{"compound": "diplatinum silicide", "space_group": "P6̄2m, hexagonal", "method": "PBEsol", "density of states within about 0.2 eV of the Fermi energy [states/eV per atom]": 0.218, "modulus of rigidity (Hill average) [GPa]": 44.86, "Young's modulus E in the Hill approximation [GPa]": 126.5, "C11 [GPa]": 281.4, "C12 [GPa]": 239.2, "C13 [GPa]": 208.7}
{"compound": "MgTi₂", "space_group": "P6₃/mmc, hexagonal", "system": "on the lattice of Ti2Ga", "method": "LDA", "density of states within about 0.2 eV of the Fermi energy [states/eV per atom]": 1.725}
{"compound": "gallium(III) antimonide", "system": "+1.2% biaxial strain in the (001) plane", "method": "LAK", "E_strain [meV atom⁻¹]": 2.495, "⟨σ∥⟩ (tension positive) [GPa]": 0.930}
{"compound": "K2Te", "space_group": "Fm-3m", "system": "+2% biaxial strain in the (001) plane", "method": "r²SCAN", "volume [Å3/atom]": 47, "observed": "unstrained K2Te (Fm-3m): volume = 45.15 Å³/atom (diffraction)"}
{"compound": "D022 niobium trialuminide", "method": "r²SCAN", "remark": "doubtful", "phonon contribution to the basal-plane electrical resistivity at room temperature [μΩ·cm]": 22.46, "c-axis electron-phonon resistivity at room temperature [μΩ·cm]": 20.52, "λ": 0.067, "electronic mean free path ℓ at room temperature [nm]": 49.42}
{"compound": "luzonite-type Ga₃AlAs₄", "method": "PBE", "volume [Å3/atom]": 24}
{"compound": "B2 AuLu", "space_group": "Pm3̄m, cubic", "method": "r²SCAN", "C44 [GPa]": 46.33, "direction-averaged ωp [eV]": 6.218, "orientation-averaged ρλ product [10⁻¹⁶ Ω m²]": 11.04, "Poisson's ratio from the Hill-averaged bulk and shear moduli": 0.322, "longitudinal sound velocity vl (polycrystalline) [km s⁻¹]": 3.373, "polycrystalline shear wave velocity [km s⁻¹]": 1.730}
{"compound": "PtMo", "space_group": "Pmma, orthorhombic", "method": "PBEsol", "E_form [eV/atom]": -0.4}